{"formula": "ZnRh2Ni8", "sg": "C2/m", "xc": "r²SCAN", "remark": "metallic, and in good metals electrons carry most of the heat", "bulk over shear modulus": 2.20, "longitudinal sound speed [km/s]": 5.88, "transverse sound speed [km/s]": 3.13, "mean sound speed [km/s]": 3.49, "Debye temperature [K]": 462, "minimum lattice thermal conductivity [W/(m K)]": 1.3}
{"formula": "Al4AuCuSr2", "sg": "Amm2", "xc": "r²SCAN", "calculated band gap with spin-orbit coupling [eV]": 0.00}
{"formula": "La2ScPt3Sn4", "sg": "P-4m2", "xc": "r²SCAN", "field gradient Vzz (La) [×10²¹ V/m²]": 7.30, "field gradient's asymmetry (La)": 0.53, "quadrupole coupling size (La) [MHz]": 36.3, "highest NQR line (La) [MHz]": 7.56, "field gradient Vzz (Sc) [×10²¹ V/m²]": -0.49, "field gradient's asymmetry (Sc)": 0.00}
{"formula": "Ir19Mg10B16", "sg": "I-43m", "xc": "r²SCAN", "mean Bader charge (Mg) [e]": 1.65, "mean Bader charge (Ir) [e]": -0.94, "mean Bader charge (B) [e]": 0.08}
{"formula": "CrWZr", "sg": "Imma", "xc": "r²SCAN", "remark": "With all its spins parallel, the crystal lies 49 meV per spin above this order in r2SCAN, which is far less than in the model. So its spins don't follow the model, and none of these values can be relied on", "mean field temperature [K]": 808, "Curie Weiss temperature [K]": -740, "magnon bandwidth [meV]": 226, "fastest magnon speed [km/s]": 84, "slowest magnon speed [km/s]": 52}
{"formula": "RuMnV4", "sg": "P4/mmm", "xc": "r²SCAN", "field gradient Vzz (Mn) [×10²¹ V/m²]": -1.56, "field gradient's asymmetry (Mn)": 0.00, "quadrupole coupling size (Mn) [MHz]": 12.5, "highest NQR line (Mn) [MHz]": 3.74, "field gradient Vzz (Ru) [×10²¹ V/m²]": -2.96, "field gradient's asymmetry (Ru)": 0.00}
{"formula": "CuNa3As3", "sg": "C2/m", "xc": "HSE06", "calculated band gap [eV]": 0.0}
{"formula": "La2ZnGa10", "sg": "I4/mmm", "xc": "r²SCAN", "quadrupole coupling size (Zn) [MHz]": 1.18, "highest NQR line (Zn) [MHz]": 0.353}
{"formula": "La3SiN", "sg": "P4/mbm", "xc": "r2SCAN+rVV10", "absorption of a small sphere in water (400 to 700 nm) [μm²/μm³]": 16, "absorption of a small sphere in water (700 to 1350 nm) [μm²/μm³]": 7.3}
{"formula": "TlPd5P", "sg": "P4/mmm", "xc": "r²SCAN", "electrons per atom (filled shells, P 3p)": 3.5, "band centre from the Fermi level (filled shells, P 3p) [eV]": -5.34}
{"formula": "cobalt yellow (K3CoN6O12)", "xc": "r2SCAN+U shifted to the HSE06 gap", "onset of direct absorption at 10 per μm [eV]": 4.66, "direct absorption at 589 nm [per μm]": 0.00, "efficiency of an ideal solar cell 0.5 μm thick by direct absorption [%]": 0.0}
{"formula": "Bi6MgO4(AsO4)4", "sg": "P-1", "xc": "r2SCAN shifted to the HSE06 gap", "refractive index at long wavelengths": 2.06, "electronic permittivity": 4.23, "refractive index at 589 nm": 2.11, "birefringence at long wavelengths": 0.041, "birefringence at 589 nm": 0.046, "Abbe number": 28}
{"formula": "Zn3Cu2", "sg": "Imma", "xc": "r²SCAN", "energy of formation [eV per atom]": -0.1, "experiment": "Zn3Cu2 (phase not stated): formation enthalpy -16 kcal/mol, or -0.139 eV/atom (298 K)"}
{"formula": "Ba2Ag4InGe3", "sg": "P-4m2", "xc": "r²SCAN", "resistivity times mean free path along worst axis [×10⁻¹⁶ Ω m²]": 25.3}
{"formula": "Cu3Au-type Pt3Mg", "xc": "r²SCAN", "energy of formation [eV per atom]": -0.6, "experiment": "formation enthalpy -178 kJ/mol (at 298 K, by solution calorimetry)"}
{"formula": "CeAm3As4", "sg": "Cmmm", "xc": "r2SCAN+rVV10", "site moments (Ce) [μB]": 0.08}
{"formula": "Ti3Nb2", "sg": "I4/mmm", "xc": "r²SCAN", "volume [Å³ per atom]": 18}
{"formula": "Sc10Sb3Te3", "sg": "P-62m", "xc": "r²SCAN", "states at Fermi level with spin-orbit coupling [per eV per atom]": 0.49}
{"formula": "SrMgGe", "sg": "P4/nmm", "xc": "r²SCAN", "electrons per atom (filled shells, Ge 4s)": 1.7, "band centre from the Fermi level (filled shells, Ge 4s) [eV]": -8.31, "electrons per atom (filled shells, Ge 4p)": 4.5, "band centre from the Fermi level (filled shells, Ge 4p) [eV]": -2.01}
{"formula": "VHfCrO6", "sg": "P4_2nm", "xc": "r2SCAN+U", "field gradient Vzz (Cr) [×10²¹ V/m²]": 2.23, "field gradient's asymmetry (Cr)": 0.47, "quadrupole coupling size (Cr) [MHz]": 8.10, "highest NQR line (Cr) [MHz]": 4.20, "field gradient Vzz (Hf) [×10²¹ V/m²]": 13.1, "field gradient's asymmetry (Hf)": 0.01}
{"formula": "AmGa2Se4", "sg": "Cccm", "xc": "r2SCAN+rVV10", "electron mass (along a) [m_e]": 0.30, "electron mass (along c) [m_e]": 0.33, "electron mass (along b) [m_e]": 0.37}
{"formula": "Ti2Ge3Si", "sg": "C2221", "xc": "r²SCAN", "colour CIELAB (L*)": 76, "colour CIELAB (a*)": 2, "colour CIELAB (b*)": -2, "colour CIELAB (C*)": 3}
{"formula": "V3SrO7", "sg": "Pnma", "xc": "r2SCAN+U", "mean Bader charge (Sr) [e]": 1.69, "mean Bader charge (V) [e]": 2.10, "mean Bader charge (O) [e]": -1.14}
{"formula": "Ag3LaSe3", "sg": "R-3", "xc": "r2SCAN+rVV10", "energy above hull [meV/atom]": 34, "cohesive energy [eV/atom]": 4.02, "density [g/cm³]": 6.75}
{"formula": "CrH2P3O10·2H2O", "sg": "P2/c", "xc": "r2SCAN+U+rVV10 shifted to the HSE06 gap", "refractive index at 589 nm (at 26° from c)": 1.56, "refractive index at 589 nm (at 32° from a)": 1.60, "refractive index at 589 nm (along b)": 1.61}
{"formula": "ZrAuBa2S5", "sg": "Cmc2_1", "xc": "r2SCAN+rVV10", "plasma frequency [eV]": 1.41, "rms Fermi velocity [×10⁵ m/s]": 3.46, "resistivity times mean free path [×10⁻¹⁶ Ω m²]": 94.9, "lowest plasma frequency [eV]": 0.22, "highest plasma frequency [eV]": 2.37, "resistivity times mean free path along best axis [×10⁻¹⁶ Ω m²]": 36.0}
{"formula": "Zn4CdTe4Se", "sg": "Imm2", "xc": "r2SCAN+rVV10", "electron density of states mass [m_e]": 0.11, "effective density of conduction states at 300 K [per cm³]": 9.6e+17, "distance to the next conduction band [eV]": 1.18, "hole mass [m_e]": 0.48, "hole density of states mass [m_e]": 0.86, "effective density of valence states at 300 K [per cm³]": 2e+19}
{"formula": "Cu3Ag", "sg": "C2/m", "xc": "r²SCAN", "reflectance (450 nm) [%]": 57, "reflectance (550 nm) [%]": 67, "reflectance (633 nm) [%]": 76, "reflectance (650 nm) [%]": 78}
{"formula": "Fe3MnCa4O10", "sg": "P2_1/c", "xc": "r2SCAN+U", "electron density of states mass [m_e]": 1.2, "effective density of conduction states at 300 K [per cm³]": 3.3e+19, "distance to the next conduction band of its spin [eV]": 0.93, "hole mass [m_e]": 6.8, "hole density of states mass [m_e]": 5.8, "effective density of valence states at 300 K [per cm³]": 3.5e+20}
{"formula": "ZnCa4", "sg": "I4/mmm", "xc": "r²SCAN", "elastic constant (C11) [GPa]": 44.5, "elastic constant (C12) [GPa]": 6.3, "elastic constant (C13) [GPa]": 15.6, "elastic constant (C33) [GPa]": 33.6, "elastic constant (C44) [GPa]": 17.2, "elastic constant (C66) [GPa]": 10.7}
{"formula": "Pd4La4Sr", "sg": "I4/m", "xc": "r²SCAN", "quadrupole coupling size (La) [MHz]": 22.1, "highest NQR line (La) [MHz]": 4.73, "field gradient Vzz (Pd) [×10²¹ V/m²]": -6.12, "field gradient's asymmetry (Pd)": 0.10, "quadrupole coupling size (Pd) [MHz]": 97.6, "highest NQR line (Pd) [MHz]": 29.2}
{"formula": "ScAgF4", "sg": "Cmmm", "xc": "r²SCAN", "electron mass (along a) [m_e]": 0.63, "electron mass (along c) [m_e]": 0.66, "electron mass (along b) [m_e]": 0.75}